DFT results

formula & space group & system & method & remark & calculated bandgap energy [eV] & lab value \\
\hline
orthorhombic AlAsGaSb & Pmc21 & - & r²SCAN & - & 0.5 & - \\
trigonal Pb5S5SeSn & P3m1 & - & TASK & - & 1.1 & - \\
tetragonal Mg2O3Zn & I4/mmm & - & evGW0@PBEsol & - & 4.9 & - \\
rhombohedral Be3HgS3Se & R3m & -1% strain applied along the [11-20] axis & HSE06 & - & 2.2 & - \\
MgCd2CoO4 & R3m & - & HSE06 & not the ground state; doubtful & 1.2 & - \\
orthorhombic B4Cr & Immm & (001) plane strained biaxially by +0.8% & LDA & - & 0.0 & - \\
tetragonal CuTiZr2 & P4/mmm & - & AM05 & - & 0.0 & - \\
trigonal BiH6Li & P312 & - & HISS+SOC & doubtful & 0.6 & - \\
BaSr3Mg2As4 & Cm & - & HSE06 & - & 1.7 & - \\
tetragonal CuLa2 & I4/mcm & - & HSE06 & - & 0.0 & - \\
Mg3ZnSi2O8 & R-3m & - & GGA-PBEsol & - & 3.7 & - \\
Lu2Sc4TaO12 & P1 & - & GGA-PBEsol & - & 0.0 & - \\
trigonal LaLuO6Y2 & P3m1 & (0001) plane strained biaxially by -0.5% & HSE06 & - & 5.5 & - \\
orthorhombic Ir2Mn3RhSn3Ti3 & Imm2 & - & HSE06 & - & 1.0 & - \\
orthorhombic NiTa2 & Fmmm & - & HSEsol & - & 0.0 & NiTa2 (C16, I4/mcm): band gap 0 eV (a metal, no gap) \\
Mg4CdZnO6 & P-3m1 & -2.4% uniaxial strain along [0001], other dimensions held & mBJ & - & 3.9 & - \\
trigonal ReV2 & P-3m1 & - & r²SCAN & - & 0.0 & - \\
orthorhombic CNVW3 & Imm2 & (010) plane strained biaxially by +3% & rev-vdW-DF2 & - & 0.0 & - \\
cubic Co2LiSi & Fm-3m & - & WC & - & 0.0 & - \\
monoclinic CsH2N & Cm & (100) plane strained biaxially by +2% & PBEsol+SOC & - & 1.8 & - \\
trigonal CdO3Zn2 & P31m & using the MgZn2O3 cell parameters & GGA-PBEsol & - & 0.2 & - \\
triclinic BiCuO8W2 & P1 & ε_biax = +1% in the (001) plane, all other strains zero & DD-r²SCANH & - & 2.6 & unstrained BiCuO8W2 (P1): band gap 1.8 eV (powder, UV-visible absorption) \\
cubic InPdRhZn & F-43m & using the CdRhPdZn cell parameters & HSE06 & - & 0.0 & - \\
2H-CSi & P63mc & ε_biax = +2.4% in the (11-20) plane, all other strains zero & r²SCAN0 & - & 4.0 & unstrained CSi (2H, P63mc): band gap 3.3 eV \\
rhombohedral Fe3VZr2 & R-3m & pressurized to 12 GPa & GGA-PBEsol & - & 0.0 & - \\
tetragonal CrH5K2 & P4/mmm & - & HSE06 & - & 4.2 & - \\
tetragonal Ce4Ge3Mn4Si & I4mm & pressurized to 15 GPa & r²SCAN & - & 0.0 & - \\
BaSrMgAs2 & Cmc21 & - & r²SCAN & - & 1.3 & - \\
tetragonal IrRu2Si3 & P4/mmm & - & HSEsol & - & 0.0 & - \\
La2C2N4ClF & Pm & - & HSE06 & - & 4.5 & - \\
beta-Lu2O7Si2 & - & pressurized to 8 GPa & GGA-PBEsol & - & 4.7 & Lu2O7Si2 (C2/m) at ambient pressure: optical gap 7.15 eV (10 K, exciton peak in synchrotron VUV luminescence excitation) \\
triclinic RbSe6Si2Tl3 & P1 & - & HSE06 & - & 2.5 & - \\